Computed values

## cubic aluminum monophosphide
PBE results
volume: 20.9 Å³/atom

## LaPb3 (space group Pm-3m, No. 221), external pressure of 8 GPa
PET-OMAD-S (machine-learned potential) results
bulk modulus: 84 GPa

## hcp elemental cadmium, external pressure of 4 GPa
r2SCAN results
remark: doubtful: the cell's symmetry or starting geometry may have kept it from a lower structure
lattice constant a: 3.070 Å
lattice constant c: 4.944 Å
density: 9.252 g/cm³
mean distance to the nearest neighbour: 3.042 Å
shortest distance from Cd to its first shell of neighbours: 3.042 Å
longest distance from Cd to its first shell of neighbours: 3.070 Å
observed: Cd (P63/mmc) at ambient pressure: density 8.6 g/cm³ (298 K, rounded value); Cd (hexagonal close packing, P63/mmc) at ambient pressure: a = 2.96 Å

## GaAlAs2 (space group P3m1), at 4 GPa
PBEsol results
remark: doubtful
lattice thermal conductivity along the c axis at 300 K: 25.85 W/(m K)
observed: Al0.5Ga0.5As (alloy, F-43m) at ambient pressure: thermal conductivity 11 W/(m K) (alloy)

## ordered ZnTe0.5Se0.5 (space group P-4m2, No. 115)
PBEsol results
bulk modulus: 56 GPa

## ordered Sc0.5Ga0.5N (space group P3m1, No. 156), (0001) biaxial strain, ε = +3%
PBEsol results
shear modulus (Hill average): 49.95 GPa
Young's modulus (Hill average): 132.4 GPa
elastic constant C11: 237.4 GPa
elastic constant C12: 113.4 GPa
elastic constant C13: 113.1 GPa

## AuY (space group Pm-3m, No. 221), with the lattice vectors of MgY
PBE+SOC results
density of states within about 0.2 eV of the Fermi level: 0.621 states/eV per atom
mean Fermi velocity: 5.493 10⁵ m/s

## wurtzite AlN (space group P63mc)
PBEsol results
elastic Debye temperature: 917.4 K
observed: Debye temperature 966 K (single crystal, from elastic constants, average of measured single-crystal elastic constants)

## ordered Li2Te0.25S0.75 (space group Pm-3m, No. 221)
PBEsol results
density: 2.301 g/cm³
mean distance to the nearest neighbour: 2.515 Å
lattice constant a: 5.863 Å
mean distance from S to its 8 nearest neighbours: 2.503 Å
mean distance from Te to its 8 nearest neighbours: 2.653 Å

## inverse perovskite barium lithium fluoride, +3% [001] uniaxial strain, lateral dimensions fixed
HSE06@PBE results
theoretical band gap: 8.67 eV
observed: unstrained LiBaF3 (Pm-3m): band gap 9.8 eV

## α-Ta2C (space group P-3m1), at 3 GPa
rev-vdW-DF2 results
remark: without LO-TO splitting
highest zone-center phonon frequency: 662 cm-1

## Ti (space group P6/mmm)
PW91 results
density of states within about 0.2 eV of the Fermi level: 0.964 states/eV per atom
mean Fermi velocity: 2.333 10⁵ m/s